DFT results

SnMgSi₂O₆, V_O× (next to 1 Mg and 2 Si) in a sheet, 30-atom cell, chemical potentials of the pure elements
functional: DFT-PBEsol
ΔE_f: 5.96 eV

cubic Al₂Ti₆C in Fm3̄m
functional: SevenNet-l3i5 (machine-learned potential)
average volume per atom: 15.7 Å³ per atom

ScAg5 in P4/mmm
functional: optB88-vdW
N(E) within ~0.4 eV of E_F: 0.460 states/eV per atom

monoclinic AlGa₂P₃(010) surface in Cc, film thickness 11.6 Å
functional: vdW-DF-cx
valence band maximum below the vacuum level: 5.51 eV

trigonal Ta₃HfC₂ in P3̄m1
functional: HISS
elastic tensor component C33: 526.9 GPa
elastic tensor component C44: 151.6 GPa
ν_VRH: 0.211

monoclinic Pt₄MoHfSi₆ in Pm, Ga_Si (next to 2 Hf, 2 Mo and 2 Pt), 1 in every 12 substituted
functional: DFT-HSE06
N(E) within ~0.4 eV of E_F: 0.230 states/eV per atom

SnHg3S4 in I-42m
functional: DFT-PBEsol
electron effective mass m*: 0.28 m₀

RbKPb2As2 in P3m1, neutral Li interstitial, 24-atom cell, from the pure elements
functional: DFT-HSE06
remark: doubtful: it includes the strain energy of another functional's geometry
ΔE_f: 0.33 eV

cubic AuMg₇ in Fm3̄m, Cd_Mg (next to 12 Mg), 1 in every 56 substituted
functional: DFT-HSE06
substitution energy E_sub: -0.51 eV

L21 Fe₂MnGe
functional: DFT-PBEsol
total magnetic moment per atom: 0.75 Bohr magnetons per atom
experiment: Fe2MnGe (hexagonal DO19, P63/mmc): saturation moment per atom 1.212 μB (5 K, vibrating sample magnetometry)

tetragonal SrY₂O₄ (strontium yttrate) in I4₁/amd
functional: DFT-r2SCAN
cell parameter a: 6.915 Å
lattice parameter c: 9.779 Å

trigonal Nb₁₀Ge₇ in P3̄1m, V_Nb× (site 2 of 3), Ge-rich environment, 34 atoms per supercell
functional: DFT (LDA)
remark: doubtful: it includes the strain energy of another functional's geometry
ΔE_f: 1.26 eV